DFT results

HfZr2 (No. 191), -0.5% biaxial strain in the (0001) plane | HSE03 | calculated band gap 0.00 eV; vs experimental value: unstrained HfZr2 (phase not stated): band gap 0 eV (a metal, no gap)
WMo2 (P4/nmm), on the lattice of TaMo2 | HSE06 | density of electronic states g(E) within roughly 0.2 eV on either side of the Fermi level 0.466 states/eV per atom
AsIrS (No. 29) | rev-vdW-DF2 | calculated band gap 1.40 eV
digallium pentatelluride (No. 87), +2.4% biaxial strain in the (001) plane, other dimensions held | r2SCAN | calculated band gap 1.38 eV; vs experimental value: Ga2Te5 (I4/m): smallest direct gap 1.36 eV (film, optical absorption corrected for scattering)